Within AMSET (on HSE06's bands), GeSeS (P2_1/c) is found to have an electron drift mobility in the photodiode of 57.5 cm2/V·s and a mobility μp of holes in the photodiode material of 40.2 cm2/V·s. BaPd2Sn (Pmmn) was studied in r2SCAN, for the best-conducting or the mean polarisation (remark: above a zero of ε1 at 3.18 eV that is too damped to count), where its lowest plasmon resonance energy (max-conductivity or avg. polarization) equals 9.35 eV. Ca2CdSb2 (Pnma) was studied in r2SCAN+rVV10, where its κL along a at 300 K (BTE, r2SCAN) equals 0.57 W/(m·K), its lattice thermal conductivity along the b axis at 300 K (BTE, r2SCAN) equals 0.96 W/(m·K), its κph ∥ c (300 K, BTE, r2SCAN) equals 0.65 W/(m·K), its phonon MFP at 50% of cumulative κL at 300 K from the Boltzmann transport equation with r2SCAN equals 13.8 nm, its directionally averaged lattice thermal conductivity κl at 300 K for a monoisotopic composition (Peierls–Boltzmann equation, r2SCAN) equals 0.73 W/(m·K) and its relative weight of four-phonon processes in the scattering of heat-conducting phonons at 300 K (r2SCAN Boltzmann transport) equals 21.0 %. Within DFT-HSE06, SrGaN (P4/nmm) (temperature: 100) is found to have a relative contribution of four-phonon processes to the scattering of heat-carrying modes at 100 K, from the Boltzmann transport equation with HSE06 of 15.1 % and a HSE06 BTE mean free path Λ50 at 50% thermal conductivity accumulation at 100 K of 40.9 nm. Within DFT-r2SCAN, SrCaP2 (P-62m) (temperature: 300, grain: 20) is found to have a maximum directional lattice thermal conductivity at 300 K from the Boltzmann transport equation with r2SCAN of 3.72 W/(m·K), a directionally averaged lattice thermal conductivity κl at 300 K for a monoisotopic composition (Peierls–Boltzmann equation, r2SCAN) of 3.61 W/(m·K), a relative weight of four-phonon processes in the scattering of heat-conducting phonons at 300 K (r2SCAN Boltzmann transport) of 5.0 %, a phonon MFP at 50% of cumulative κL at 300 K from the Boltzmann transport equation with r2SCAN of 32.3 nm, a κL along a at 300 K (BTE, r2SCAN) of 3.53 W/(m·K) and a lattice thermal conductivity along the b axis at 300 K (BTE, r2SCAN) of 3.53 W/(m·K). Within DFT-r2SCAN, the (111) surface of Ni2B (I4/mcm) (no spin) is found to have a surface formation energy of 2.6 J/m². cuprite (Cu2O) was studied in DFT-r2SCAN, where its net spin moment equals 0.0 Bohr magnetons per atom. Within a fit to the RPA's screening (on r2SCAN's bands), chalcopyrite ZnGeAs2 (I-42d) is found to have a screening wave vector of 1.20 Å⁻¹. Ba3Al3Si2 (P6_3/mmc) was studied in DFT-r2SCAN, where its shear modulus G equals 31 GPa and its Young's modulus (Y) equals 75 GPa. Within DFT-HSE06, Mg4VO5 (I4/m) (remark: without scattering by spins) is found to have an a-axis lattice thermal conductivity at 300 K (BTE, HSE06) of 31.92 W/(m·K), a lattice thermal conductivity κb at 300 K from HSE06 BTE calculations of 31.92 W/(m·K), a κL along c at 300 K (HSE06, phonon BTE) of 33.04 W/(m·K), a mean lattice contribution to the thermal conductivity at 300 K with all elements monoisotopic (Boltzmann equation, HSE06) of 33.81 W/(m·K) and a lattice contribution to the thermal conductivity at 300 K, maximum over all directions (Boltzmann transport, HSE06) of 33.04 W/(m·K). YScNi (P21/m) was studied in DFT-r2SCAN, where its net spin moment equals 0.0 Bohr magnetons per atom. Te2Se (P6_3mc) was studied in DFT-HSE06, where its computed bandgap energy equals 0.8 eV. the Pt7Cu5 (0 3 2) surface (Pmm2) was studied in r2SCAN+rVV10, where its surface formation energy equals 2.0 J/m². antifluorite Mg2Ge was studied in DFT-r2SCAN, where its κL along a at 300 K (BTE, r2SCAN) equals 10.14 W/(m·K), its lattice thermal conductivity along the b axis at 300 K (BTE, r2SCAN) equals 10.14 W/(m·K), its κph ∥ c (300 K, BTE, r2SCAN) equals 10.14 W/(m·K), its phonon MFP at 50% of cumulative κL at 300 K from the Boltzmann transport equation with r2SCAN equals 14.6 nm, its directionally averaged lattice thermal conductivity κl at 300 K for a monoisotopic composition (Peierls–Boltzmann equation, r2SCAN) equals 10.85 W/(m·K) and its relative weight of four-phonon processes in the scattering of heat-conducting phonons at 300 K (r2SCAN Boltzmann transport) equals 7.9 %. Experimentally, it has a thermal conductivity of 6.6 W/(m K) (antifluorite, lattice part). Ir2Si3 (P6_3/mmc) was studied in DFT-r2SCAN, where its net spin moment equals 0.0 Bohr magnetons per atom. Li2Ni7Ga3 (Fmmm) was studied in DFT-r2SCAN, where its ΔHf equals -0.3 eV per atom. Tb5AgTl4 (P4/mmm) was studied in r2SCAN, with independent particles, where its film extinction coefficient at 193 nm equals 2.00, its optical constant n of the film at a wavelength of 193 nm equals 0.91 and its thickness for OD 3 at 193 nm equals 57 nm. Within r2SCAN+rVV10, the Zn3Al2S6 (11-23) surface (R3) is found to have a surface formation energy of 0.8 J/m². Within DFT-r2SCAN, the Cu2GaAlSe4 (1 0 0) surface (I-4) is found to have a surface formation energy of 0.8 J/m². CuBeGaSe3 (Cm) was studied in DFT-HSE06, where its lattice contribution to the thermal conductivity at 300 K, maximum over all directions (Boltzmann transport, HSE06) equals 10.94 W/(m·K) and its HSE06 isotope effect P = κ_pure/κ_nat − 1 on the lattice thermal conductivity at 300 K equals 1.7 %. the GaSn2Bi (02-21) surface (R3m) was studied in r2SCAN+rVV10, where its surface formation energy equals 0.7 J/m². Within r2SCAN+rVV10, PbGe3Te4 (R3m) is found to have a shear modulus G of 19 GPa and a Young's modulus (Y) of 48 GPa. Sc5Pd4Si6 (Immm) was studied in DFT-r2SCAN, where its ħω_p (r²SCAN) equals 2.23 eV, its electrical resistivity of a square nanowire 8 nm wide at 300 K (r2SCAN) equals 49.5 μΩ cm, its ρph(77 K) from Ziman's formula with r2SCAN equals 6.06 μΩ cm, its Drude transport lifetime τtr at T = 300 K equals 18.58 fs, its phonon-limited (1/ρ)(dρ/dT) at T = 300 K from r2SCAN equals 0.389 % per K and its maximum-to-minimum directional resistivity ratio from the r²SCAN functional equals 3.25. Li4Ag4Cd3 (R-3m) (treated as non-magnetic) was studied in DFT-r2SCAN, where its mass per unit volume equals 7.04 g cm⁻³, its cohesion energy equals 2.09 eV per atom and its total density of states (TDOS) at EF equals 0.302 per eV per atom. Within r2SCAN+D4, AlGeTe (R-3m) is found to have a shear modulus G of 20 GPa and a Young's modulus (Y) of 48 GPa. MgGa2SiN4 (Pmn21) was studied in DD-r2SCANH with spin-orbit coupling, where its smallest vertical gap relative to the band gap Eg, both from DD-r2SCANH equals 0.08 eV. Within r2SCAN+rVV10, PtSn4 (Ccce) is found to have a mass per unit volume of 9.45 g cm⁻³, an energy relative to competing phases of 14 meV per atom, a cohesion energy of 4.26 eV per atom and a total density of states (TDOS) at EF of 0.27 per eV per atom. BaIn4Se7 (Pmn2_1) was studied in r2SCAN+rVV10, where its mass per unit volume equals 5.36 g cm⁻³, its energy relative to competing phases equals 34 meV per atom and its cohesion energy equals 3.62 eV per atom. LaZn2Al2 (I4/mmm) was studied in DFT-r2SCAN, where its V/N equals 20 Å³/atom. As measured, it has a volume of 20.29 Å³/atom (diffraction). Ruddlesden–Popper Sr3V2O7 (element: V) was studied in PBEsol+U+V (U and V by linear response), where its highest PBEsol+U+V on-site magnetic moment equals 0.78 μB. YAlSe3 (Pm) was studied in DFT-HSE06, where its ΔHf equals -1.6 eV per atom. Within DFT-r2SCAN, SrGa2As2 (P2/m) is found to have a static relative permittivity of 17.